Formula; Symmetry; Case; experiment; Functional; Remark; Cell volume per atom [Å³ per atom]
HfNiSi2; Cmcm; -; -; MACE-MPA-0 (machine-learned potential); -; 14.6
potassium hexaiodotellurate (K2TeI6); I4/m; -; -; PET-MAD-S 1.6 (machine-learned potential); -; 42.9
potassium barium tin iodide K2BaSnI6; R3; P = 2 GPa; -; HSE; -; 43.9
ordered Ta1.5Nb1.5Pt; Pmm2; -; -; r2SCAN+SOC; -; 17.2
vanadium molybdenum telluride V2MoTe6; C2/m; -; -; HSE06+D3(BJ); -; 22.6
bunsenite (nickel(II) oxide); -; (001) biaxial strain, ε = -0.8%; unstrained NiO (Fm-3m): volume = 9.11 Å³/atom (diffraction); rigid-ion Morse (force field); not the ground state; 9.1
Ti4GaC3; P63/mmc; +2% biaxial strain in the (0001) plane; -; GGA-PBEsol; -; 12.0
Cd4Mg3ZnS2Te6; Cm; -; -; r²SCAN; -; 31.0
titanium(II) sulfide (TiS); P-6m2; -; TiS (R-3m): volume = 14.86 Å³/atom (diffraction); vdW-DF3-opt2; -; 14.6
MnGa2Se4; I-4; +1% uniaxial strain along [001]; unstrained MnGa2Se4 (I-4): volume = 24.76 Å³/atom (diffraction); TPSS; -; 25.5
ordered AlSb0.875As0.125; Fmm2; -; -; r²SCAN; -; 28.6
Ag2ZnSnS4; I-42m; at 1.5 GPa; -; r²SCAN; -; 22.4
manganese platinum oxide MnPt3O8; R-3m; -; -; r2SCAN+rVV10; -; 11.5
Ga3Sb2; R-3m; -; -; r²SCAN; -; 22.8
In3GaAs2Sb2; Pmm2; -; -; N12; -; 29.9
Ga3AlBN5; R3m; -; -; HSE; -; 10.1
TaTiNb4Ge4; P4/m; +2.25% biaxial strain in the (110) plane; -; r²SCAN; -; 17.0
Sr4In6O12S; I-43m; -; -; PBEsol+D3(BJ); -; 21.9
TiPt2S2Se4; P3m1; P = 0.5 GPa; -; HSE06+D3(BJ); -; 19.0
Mg3CuO4; Cmmm; -; -; MACE-MPA-0 (machine-learned potential); -; 9.7
SrTiO3; R-3c; -; SrTiO3 (Pm-3m): volume = 11.85 Å³/atom (diffraction); AM05; -; 11.9
Pd-Al compound Pd2Al3; P6_3/mmc; P = 6 GPa; -; GGA-PBEsol; -; 16.1
Zr-In-Ga compound Zr3In2Ga; P4/mmm; -; -; HSE; -; 20.7
Fe-Co-Pd-Ni compound Fe2Co3PdNi2; Cmmm; -; -; PET-OMat-S (machine-learned potential); -; 11.7